{"compound": "FeAlSi", "space_group": "C2/m", "method": "PBEsol", "V/N [Å^3/atom]": 13.5}
{"compound": "Sn₂ZrPbO₆", "space_group": "P4mm, #99", "method": "r2SCAN", "average electron effective mass [m_0]": 0.36}
{"compound": "AgCdPS4", "space_group": "I-4", "system": "on the lattice of NaCdPS4", "method": "DD-RSH-CAM", "calculated direct gap Eg,dir [eV]": 3.816}
{"compound": "B1 YN", "system": "(110)-plane biaxial strain: -1.6%", "expt.": "unstrained YN (Fm-3m): volume 14.65 Å³/atom (diffraction)", "method": "SOGGA", "V/N [Å^3/atom]": 13.9}
{"compound": "Fe₂WCSn", "space_group": "P4/mmm, #123", "system": "(001)-plane biaxial strain: -1%", "method": "PBEsol+DMFT", "calculated band gap [eV]": 0.00}
{"compound": "RbKLiSb", "space_group": "P-6m2, #187", "method": "SevenNet-l3i5 (machine-learned potential)", "arithmetic mean of the Voigt and Reuss shear moduli [GPa]": 8.18, "aggregate Young's modulus Y (VRH) [GPa]": 20.90, "elastic stiffness c11 [GPa]": 28.67, "elastic stiffness c12 [GPa]": 12.64, "elastic stiffness c13 [GPa]": 10.20, "elastic stiffness c33 [GPa]": 20.11}
{"compound": "Ca₂RuCoSn₄", "space_group": "Amm2, #38", "method": "PBEsol", "Debye temperature from elastic constants [K]": 292.4}
{"compound": "delta-MoC", "expt.": "band gap 0 eV (NaCl type, a metal, no gap)", "method": "r2SCAN", "calculated band gap [eV]": 0.00}
{"compound": "Cd₂Zn₃SeSTe₃", "space_group": "Cm, #8", "system": "Cm-ordered, unlike-pair fraction 67%", "method": "r2SCAN", "V/N [Å^3/atom]": 28.0}
{"compound": "Mo₂GaC MAX phase", "space_group": "P6₃/mmc, #194", "system": "uniaxial ε_[11-20] = +1.5%, ε⊥ = 0", "method": "r2SCAN", "near-Fermi-level density of states (DOS, window half-width ≈ 0.2 eV) [states/eV per atom]": 0.549, "E_strain [meV per atom]": 2.551, "uniaxial stress σ (positive in tension) [GPa]": 4.283}
{"compound": "CuAsS", "space_group": "Pbcn, #60", "method": "PET-OMat-S (machine-learned potential)", "remark": "without LO-TO splitting", "highest phonon wavenumber at q = 0 (without LO–TO splitting) [cm⁻¹]": 350}
{"compound": "Zr2AgGa3", "space_group": "R-3m", "method": "HSE06", "near-Fermi-level density of states (DOS, window half-width ≈ 0.2 eV) [states/eV per atom]": 0.343}